Calculated properties

Crystal & Symmetry & System & Functional & Remark & Result & experiment \\
\hline
niobium carbide (NbC) & P6₃/mmc & on the lattice of NbN & PET-OMAD-S (machine-learned potential) & without LO-TO splitting & highest-frequency Γ mode without LO–TO splitting 688 cm^-1 & - \\
Ge₅S₄Se₆ & P3̄m1 & - & vdW-DF-C09 & - & DOS near E_F (about ±0.4 eV) 0.255 states/eV per atom & - \\
Sn₂GeSi & Pmm2 & +1.5% biaxial strain in the (100) plane & revPBE+D3(BJ) & - & DOS near E_F (about ±0.2 eV) 0.065 states/eV per atom & - \\
CsGaF4 & I-4m2 & - & PBE & - & m_e* 0.66 m0 & - \\
Mg2ScNbO6 & P4/mmm & - & r2SCAN+rVV10 & - & m_e* 0.33 m0 & - \\
tantalum sulfide (Ta₂S₅) & Pbam & - & RPBE & - & m_e* 0.40 m0 & - \\
KCr2F7 & Cmmm & - & PBE+U & - & volume 14 Å^3/atom & - \\
Mg2PBr & R3m & - & PBE+D3(BJ) & - & min. optical phonon freq. at Γ (imag. as negative) 55.87 cm^-1 & - \\
Cu & Fm-3m & - & PBE & - & volume 12 Å^3/atom & volume = 11.50 Å³/atom (diffraction) \\
Si₃C₂Ge & Cm & at 9 GPa & PBEsol & - & DOS near E_F (about ±0.4 eV) 0.180 states/eV per atom & - \\
iron cobalt nitride (Fe₂Co₂N) & P4/mmm & +0.8% biaxial strain in the (001) plane & r2SCAN & - & computed bandgap energy 0.0 eV & - \\
YAgSTe & Pmm2 & - & PET-OMat-S+D3(BJ) (machine-learned potential) & - & incompressibility 48 GPa & - \\
zirconium titanium silicide (ZrTiSi₂) & Pmc2₁ & +1% uniaxial strain along [001] & PBEsol & - & volume 16 Å^3/atom & - \\
AlBN2 & P3m1 & at 8 GPa & PBE0@PBE & - & computed lowest direct band-gap energy E_dir 7.487 eV & - \\
indium gallium aluminum selenide (InGaAl₂Se₆) & Cm & - & LDA & - & m_e* 0.21 m0 & - \\
Zr3Fe4Sb2 & P-62m & at 4.5 GPa & PBEsol & - & volume 16 Å^3/atom & - \\
InGaAl2P4 & R3m & +0.75% biaxial strain in the (10-10) plane & PBEsol & - & strain energy per atom 1.142 meV atom⁻¹; mean in-plane stress σ_∥ (positive = tensile) 1.170 GPa & - \\
tantalum niobium carbide (TaNbC) & P2/m & - & r2SCAN & - & DOS near E_F (about ±0.4 eV) 0.316 states/eV per atom & - \\
NiPS₃ & C2/m & +1% biaxial strain in the (001) plane, other dimensions held & LDA & doubtful: the gap is so narrow that the bands may be crossed or inverted & computed bandgap energy 0.1 eV & unstrained NiPS3 (monoclinic layered, C2/m): band gap = 1.8 eV (single crystal, spectroscopic ellipsometry) \\
In₃P₂As & P3m1 & - & PBE & - & lattice parameter along the a axis 4.266 Å; c-axis length 10.46 Å; mass density 4.848 g cm⁻³; average nearest-neighbor distance ⟨d_NN⟩ 2.596 Å & - \\
GeZnSSe & P6̄m2 & - & rev-vdW-DF2 & doubtful & c-axis length 16.23 Å & - \\
Fe-Co-Mn-Ni compound FeCoMnNi & Pmmm & +2% uniaxial strain along [100], other dimensions held & PBE & - & DOS near E_F (about ±0.2 eV) 1.364 states/eV per atom; mean carrier speed at the Fermi energy 2.569 10⁵ m/s; DOS spin polarization near E_F 36.45 %; maximum atom-resolved spin moment 1.746 Bohr magnetons & - \\
Mn-Co-Pd compound MnCoPd₂ & Pmmm & - & PBEsol & - & volume 13 Å^3/atom & - \\
Ga3AlO6 & R3 & +1.2% uniaxial strain along [11-20] & PBEsol & - & strain energy per atom 1.206 meV atom⁻¹; uniaxial tensile stress (negative in compression) 3.638 GPa & - \\